tetragonal ordered Ta0.5Nb0.5C (110) surface [P4/mmm], 4.4 Å film by rev-vdW-DF2 → calculated E_gap 0.00 eV
cubic Na5Ag3Se4 [P-43m] by DFT (PBEsol) → calculated E_gap 0.55 eV
trigonal In2GaS4 [P3m1], neutral V_{S} (next to 3 In), 28-atom cell by DFT (LDA) → density of electronic states g(E) within roughly 0.4 eV on either side of the Fermi level 0.258 states/eV per atom
monoclinic ordered In0.8Al0.2P [Cm], neutral V_{P} (site 1 of 5), 30-atom cell, from the pure elements by DFT (PBEsol) → formation energy E_f 2.42 eV
rhombohedral PtAu4 [R-3m], Zn_{Pt}, 1 in 7 by DFT (PBEsol) → density of electronic states g(E) within roughly 0.4 eV on either side of the Fermi level 0.335 states/eV per atom
MnBi2Se2Te2 [P1], As substituting for Se (next to 3 Bi), 1 in 8 by SevenNet-0+D3(BJ) (machine-learned potential) → substitution energy E_sub 0.91 eV
alpha-sodium metavanadate (001) surface, 5.5 Å film by MACE-MPA-0 (machine-learned potential) → γ_surf 0.42 J/m²
rutile (titanium dioxide), neutral F_{i}, 24-atom cell, O-rich by DFT (PBEsol) → formation energy E_f 1.02 eV
B31 manganese phosphide (001) surface, 8.8 Å film by DFT (PBE) → density of electronic states g(E) within roughly 0.2 eV on either side of the Fermi level 0.633 states/eV per atom, spin polarization P close to the Fermi level -37.83 %, maximum local spin moment 2.256 μ_B
orthorhombic ordered WGe0.5Si1.5 [Cmmm], vanadium substituting for W (next to 10 Si), 1 in 8 by DFT (PBEsol) → substitution energy E_sub -0.41 eV
cubic Pt3Au [Pm-3m] by DFT (PBEsol) → cell volume per atom 15.4 A^3/atom
monoclinic Ni3In2Bi2 (001) surface [C2/m], 15.7 Å film by DFT (PBE) → γ_surf 0.53 J/m²
GeTe [Pnma], (001) surface, 4.3 Å film by DFT (PBEsol) (remark: doubtful: it includes the strain energy of another functional's geometry) → γ_surf 0.26 J/m²
sphalerite-type cadmium selenide by bond-order (force field) → Hill-averaged shear modulus GH 18.51 GPa, aggregate Young's modulus Y (VRH) 49.70 GPa, elastic stiffness c11 70.54 GPa, elastic stiffness c12 43.46 GPa, elastic stiffness c44 22.83 GPa, ν_VRH 0.342 [experiment: CdSe (F-43m): Young's modulus = 53 GPa (film, on GaSb (211)B substrate, nanoindentation); CdSe (P63mc): shear modulus = 15.3 GPa, Poisson's ratio = 0.37]
chalcopyrite copper gallium telluride, neutral Li_{i}, 32-atom cell, from the pure elements by DFT (r2SCAN) (remark: doubtful: it includes the strain energy of another functional's geometry) → formation energy E_f -0.16 eV
trigonal In4ScAlAs5N [P3m1] by PET-MAD-S 1.6 (machine-learned potential) → cell volume per atom 25.1 A^3/atom
hexagonal Ba2SrCl6 [P-62m] by MACE-MPA-0 (machine-learned potential) → cell volume per atom 28.8 A^3/atom
InAlPSb [P1], Si substituting for Al (site 3 of 3), 1 in 6 by DFT (PBE) (remark: doubtful) → substitution energy E_sub 1.53 eV
wurtzite gallium nitride, neutral Cu_{i}, 36-atom cell, Ga-rich by DFT (PBEsol) (remark: doubtful: it includes the strain energy of another functional's geometry) → formation energy E_f 5.30 eV
tetragonal ordered Ge0.5Si0.5S2 [I-4] by DFT (PBE) → calculated widest band gap in the vicinity of the Fermi level 2.320 eV, calculated highest occupied to lowest unoccupied eigenvalue gap 2.320 eV
trigonal ordered Ga0.5Al0.5P0.5Sb0.5 (11-20) surface [P3m1], 4.1 Å film by DFT (PBE) → mean nearest-neighbour (NN) spacing 2.398 Å, film thickness (nucleus to nucleus) 3.015 Å, minimum interatomic distance 2.314 Å
orthorhombic NiCu2 [Immm] by DFT (r2SCAN) → density of electronic states g(E) within roughly 0.2 eV on either side of the Fermi level 0.545 states/eV per atom, average band velocity magnitude at EF 4.870 10⁵ m/s
beta-cristobalite silica (110) surface [I-42d], 10.7 Å film by revPBE+D3(BJ) → calculated minimum direct band gap 3.861 eV [experiment: bulk SiO2 (P42/mnm): optical gap = 8.75 eV (single crystal, 290 K, optical absorption threshold)]
BaNi2P2 [I4/mmm], (101) surface, 3.8 Å film by WC (remark: doubtful: it includes the strain energy of another functional's geometry) → γ_surf 1.02 J/m²
cubic lithium aluminum hydride (LiAlH4) [P-43m], (110) slab, 5.7 Å film by DFT (r2SCAN) → ionization potential (IP) 7.44 eV
monoclinic zinc metastannate (ZnSnO3) [C2/m], (001) slab, 11.8 Å film by DFT (PBEsol) → E_vac − E_CBM 6.19 eV
monoclinic NaLi2N3C3O3 [Cm] by DFT (PBE) (remark: doubtful) → directional harmonic mean hole mass ⟨1/mh*⟩⁻¹ 2.496 mₑ
monoclinic Ti3MoSi4 [Pm] by RPBE (remark: doubtful: it includes the strain energy of another functional's geometry) → ΔHf -0.58 eV/atom
PtNiGeSi [P21], (100) surface, 14.6 Å film by DFT (PBEsol) → vacuum work function 4.73 eV
cubic TiFe3N [Pm-3m] by rSCAN (remark: doubtful) → density of electronic states g(E) within roughly 0.4 eV on either side of the Fermi level 0.805 states/eV per atom, spin polarization P close to the Fermi level -55.52 %, maximum local spin moment 2.112 μ_B
orthorhombic AuCuSn2 (010) surface [Imm2], 15.7 Å film by DFT (PBEsol) → vacuum work function 4.53 eV
rhombohedral YInN2 [R-3m], neutral V_{N}, 28-atom cell by DFT (PBE) (remark: doubtful) → total magnetization of the cell 0.001 μ_B, maximum local spin moment 0.000 μ_B